Calculated properties

Cd8AuAg3Ti4 (I4/mmm) by MACE-MPA-0 (machine-learned potential) => volume 19.3 Å³ per atom
SnTi2Cd2O8 (C2/m) by LC-ωPBE => lowest optical phonon at the zone centre (negative if imaginary) 46.97 cm⁻¹
ordered Mo0.5W0.5TlO4 (Pmmm) by PET-OMat-S (machine-learned potential) (remark: doubtful: it relaxed to a cell whose proportions differ from the given one's by over 8%) => energy relative to the Immm order 3.491 meV/atom
KAuCl4 (C2/c) by WC (remark: doubtful: it includes the strain energy of another functional's geometry) => energy of formation -0.94 eV per atom [experimental value: KAuCl4 (P21/c): formation enthalpy -609 kJ/mol (isoperibol solution calorimetry)]
2H-GaCuO2, +2% uniaxial strain parallel to [0001] by PBEsol+D3(BJ) (remark: doubtful) => hole mass (harmonic mean over directions) 3.921 m_e
SnRaCl6 (R-3) by r2SCAN meta-GGA => hole mass (harmonic mean over directions) 1.994 m_e
Al5CoRu5Ti (I-4m2) by r2SCAN meta-GGA => energy of formation -0.74 eV per atom
Ni3GeSi2 (Pmm2) by r2SCAN meta-GGA => density of states within about 0.4 eV of the Fermi level 0.283 states/eV per atom
RbCl2 (I4/mmm), under biaxial strain of +3% in the (110) plane by r2SCAN meta-GGA (remark: doubtful: two programs disagree under PBEsol) => hole mass (harmonic mean over directions) 1.466 m_e
h-BN (P63/mmc), -1.5% biaxial strain in the (0001) plane by DFT-LDA => energy relative to the unstrained cell 15.69 meV/atom, mean in-plane stress, positive in tension -18.82 GPa
Ge7STe6 (R-3m) by DFT (PBEsol) => energy of formation -0.10 eV per atom
ordered Mg0.4Zn0.6O (Imm2), under biaxial strain of -1.5% in the (001) plane by r2SCAN meta-GGA => volume 11.7 Å³ per atom
Cu4Lu (I4/m), with the lattice vectors of LuAg4 by HSE03 => calculated band gap 0.00 eV
C14H4S12 (P21) by HSE06+D3 => volume 16.8 Å³ per atom [experimental value: volume 16.21 Å³/atom (210 K, diffraction)]
CrV2TiC4 (R3m) by DFT (PBEsol) => density 5.861 g/cm³, mean distance to the nearest neighbour 2.054 Å, lattice constant a 2.923 Å, lattice constant c 28.70 Å, mean distance from the Ti site to its 6 nearest neighbours 2.114 Å
Ag3V (P63/mmc) by SevenNet-0 (machine-learned potential) (remark: without LO-TO splitting) => top optical phonon 218 cm⁻¹